Calculated properties

* SbP3Se6 (P2_1/m): PET-OMat-S+D3(BJ) (machine-learned potential) (remark: without LO-TO splitting) highest phonon wavenumber at q = 0 (without LO–TO splitting) 355 cm^-1
* BiPSe3 (P21/m): PET-MAD-S 1.6 (machine-learned potential) (remark: doubtful: it relaxed to a cell whose proportions differ from the given one's by over 8%; without LO-TO splitting) highest phonon wavenumber at q = 0 (without LO–TO splitting) 360 cm^-1
* ordered Ba0.5Sr0.25Ca0.25Te (P2/m): PET-OMat-S (machine-learned potential) (remark: without LO-TO splitting) highest phonon wavenumber at q = 0 (without LO–TO splitting) 158 cm^-1
* C4H4O2 (P-1), pressure: 1 GPa: rVV10 (remark: without LO-TO splitting) highest phonon wavenumber at q = 0 (without LO–TO splitting) 3035 cm^-1
* Mg2Y3Sn (P-3m1): PET-OMat-S (machine-learned potential) (remark: without LO-TO splitting) highest phonon wavenumber at q = 0 (without LO–TO splitting) 224 cm^-1
* LiScInAl (Pmmm): PET-OMAD-S (machine-learned potential) (remark: doubtful: it relaxed to a cell whose proportions differ from the given one's by over 8%; without LO-TO splitting) highest phonon wavenumber at q = 0 (without LO–TO splitting) 358 cm^-1
* ordered HfS1.5Se0.5 (Cm): rVV10 (remark: without LO-TO splitting) highest phonon wavenumber at q = 0 (without LO–TO splitting) 356 cm^-1
* Fe12Mn3Ni (Pm-3m): PET-OMat-S (machine-learned potential) (remark: without LO-TO splitting) highest phonon wavenumber at q = 0 (without LO–TO splitting) 311 cm^-1
* PtAu2Fe4 (Cmmm): EAM (force field) (remark: without LO-TO splitting) highest phonon wavenumber at q = 0 (without LO–TO splitting) 282 cm^-1
* NbMoPt6 (P4/mmm): MACE-MPA-0 (machine-learned potential) (remark: without LO-TO splitting) highest phonon wavenumber at q = 0 (without LO–TO splitting) 190 cm^-1
* YTaN2O (C2/m): MACE-MPA-0 (machine-learned potential) (remark: without LO-TO splitting) highest phonon wavenumber at q = 0 (without LO–TO splitting) 896 cm^-1
* HgBeS2 (R3m): PBEsol (remark: without LO-TO splitting) highest phonon wavenumber at q = 0 (without LO–TO splitting) 588 cm^-1
* WRuCoAl (Pmmm): PET-OMat-S (machine-learned potential) (remark: without LO-TO splitting) highest phonon wavenumber at q = 0 (without LO–TO splitting) 354 cm^-1
* ordered ZrGa0.75Al0.25 (Pmm2): HSE06 (remark: without LO-TO splitting) highest phonon wavenumber at q = 0 (without LO–TO splitting) 367 cm^-1
* ZrW2MoC4 (C2/m): MACE-MPA-0 (machine-learned potential) (remark: without LO-TO splitting) highest phonon wavenumber at q = 0 (without LO–TO splitting) 627 cm^-1
* C2H9N4O4As (Cc), pressure: 1 GPa: rVV10 (remark: without LO-TO splitting) highest phonon wavenumber at q = 0 (without LO–TO splitting) 3414 cm^-1
* Zn5SnSe4Te2 (Pmm2): PET-MAD-S 1.6 (machine-learned potential) (remark: without LO-TO splitting) highest phonon wavenumber at q = 0 (without LO–TO splitting) 165 cm^-1
* Zr4AgIn3 (P4/mmm): SevenNet-0 (machine-learned potential) (remark: without LO-TO splitting) highest phonon wavenumber at q = 0 (without LO–TO splitting) 163 cm^-1
* ordered GaSe0.5S0.5 (R3m): rev-vdW-DF2 (remark: without LO-TO splitting) highest phonon wavenumber at q = 0 (without LO–TO splitting) 326 cm^-1 [experiment: GaSe0.5S0.5 (alloy, layered hexagonal, P63/mmc): highest zone-centre phonon = 340 cm⁻¹ (Raman spectroscopy)]
* CaLu2TiP4 (P2/m): MACE-MPA-0 (machine-learned potential) (remark: without LO-TO splitting) highest phonon wavenumber at q = 0 (without LO–TO splitting) 335 cm^-1
* VCrNi12In2 (I4/mmm): PET-OMat-S (machine-learned potential) (remark: without LO-TO splitting) highest phonon wavenumber at q = 0 (without LO–TO splitting) 284 cm^-1
* ordered NbCoSi0.5Ge0.5 (P-4m2): MACE-MPA-0 (machine-learned potential) (remark: without LO-TO splitting) highest phonon wavenumber at q = 0 (without LO–TO splitting) 289 cm^-1
* magnesium metagermanate (MgGeO3) (P4mm): rev-vdW-DF2 (remark: without LO-TO splitting) highest phonon wavenumber at q = 0 (without LO–TO splitting) 741 cm^-1 [experiment: MgGeO3 (R-3): highest zone-centre phonon = 722 cm⁻¹ (powder, Raman and infrared spectroscopy)]
* SnZn7S7Se (P3m1): PET-MAD-S 1.6 (machine-learned potential) (remark: without LO-TO splitting) highest phonon wavenumber at q = 0 (without LO–TO splitting) 323 cm^-1